Formula	Space group	measured	Functional	Result
ZnCoSi2O6	Pbca	-	r2SCAN+U shifted to the HSE06 gap	static refractive index n(0) 1.74; ε_inf 3.02; refractive index at 589 nm 1.76; long-wavelength refractive-index anisotropy 0.012; optical anisotropy Δn (589 nm) 0.013; Abbe number 60
CaBi(BF4)F6	P21/c	-	r2SCAN shifted to the HSE06 gap	static refractive index n(0) 1.47; ε_inf 2.17; refractive index at 589 nm 1.49; long-wavelength refractive-index anisotropy 0.020; optical anisotropy Δn (589 nm) 0.023; Abbe number 49
InRuO4	P21/c	-	r2SCAN shifted to the HSE06 gap	static refractive index n(0) 2.80; ε_inf 7.84; refractive index at 589 nm 3.53; long-wavelength refractive-index anisotropy 0.215; optical anisotropy Δn (589 nm) 0.520; direct optical absorption onset E_onset at 1 μm⁻¹ 1.93 eV
ordered AgInTe1.5Se0.5	C2	-	r2SCAN+rVV10 shifted to the HSE06 gap	static refractive index n(0) 2.96; ε_inf 8.76; refractive index at 589 nm 3.42; long-wavelength refractive-index anisotropy 0.025; optical anisotropy Δn (589 nm) 0.091; direct optical absorption onset E_onset at 1 μm⁻¹ 1.06 eV
Fr2NaRh3F12	R-3m	-	r2SCAN shifted to the HSE06 gap	static refractive index n(0) 1.70; ε_inf 2.88; refractive index at 589 nm 1.74; long-wavelength refractive-index anisotropy 0.060; optical anisotropy Δn (589 nm) 0.093; Abbe number 19
BeP	C2/m	-	r2SCAN shifted to the HSE06 gap	static refractive index n(0) 3.03; ε_inf 9.21; refractive index at 589 nm 3.46; long-wavelength refractive-index anisotropy 0.605; optical anisotropy Δn (589 nm) 0.879; direct optical absorption onset E_onset at 1 μm⁻¹ 2.28 eV
CaMg2P2	P-3m1	-	r2SCAN shifted to the HSE06 gap	static refractive index n(0) 2.63; ε_inf 6.91; refractive index at 589 nm 2.86; long-wavelength refractive-index anisotropy 0.051; optical anisotropy Δn (589 nm) 0.070; direct optical absorption onset E_onset at 1 μm⁻¹ 3.21 eV
Ti5O9	P-1	-	r2SCAN+U shifted to the HSE06 gap	static refractive index n(0) 2.68; ε_inf 7.18; refractive index at 589 nm 1.78; long-wavelength refractive-index anisotropy 0.552; optical anisotropy Δn (589 nm) 1.390; direct optical absorption onset E_onset at 1 μm⁻¹ 1.35 eV
C18H12N2O4	P-1	-	r2SCAN+rVV10 shifted to the HSE06 gap	static refractive index n(0) 1.76; ε_inf 3.08; refractive index at 589 nm 1.80; long-wavelength refractive-index anisotropy 0.330; optical anisotropy Δn (589 nm) 0.375; Abbe number 23
ε-indium monoselenide	P-6m2	InSe (layered, R3m): electronic permittivity = 7 (along c, reflectivity)	r2SCAN+rVV10 shifted to the HSE06 gap	static refractive index n(0) 2.75; ε_inf 7.58; refractive index at 589 nm 3.00; long-wavelength refractive-index anisotropy 0.182; optical anisotropy Δn (589 nm) 0.102; direct optical absorption onset E_onset at 1 μm⁻¹ 1.25 eV
Cs2GdYO4	P-3m1	-	r2SCAN shifted to the HSE06 gap	static refractive index n(0) 1.92; ε_inf 3.70; refractive index at 589 nm 1.96; long-wavelength refractive-index anisotropy 0.048; optical anisotropy Δn (589 nm) 0.048; Abbe number 37
LuUO4	R-3m	-	r2SCAN+U shifted to the HSE06 gap	static refractive index n(0) 2.21; ε_inf 4.88; refractive index at 589 nm 2.28; long-wavelength refractive-index anisotropy 0.130; optical anisotropy Δn (589 nm) 0.127; Abbe number 20